Computed values

formula; symmetry; functional; volume [Å^3/atom]; expt.
AcAg2; #191; DFT-r2SCAN; 27; -
C4H2ClF6N3O; P-1; r2SCAN+rVV10; 12; volume = 13.20 Å³/atom (296 K, diffraction)
TaFe4In; #216; DFT-r2SCAN; 14; -
Sr2MnCrO6; #225; r2SCAN+U; 11; -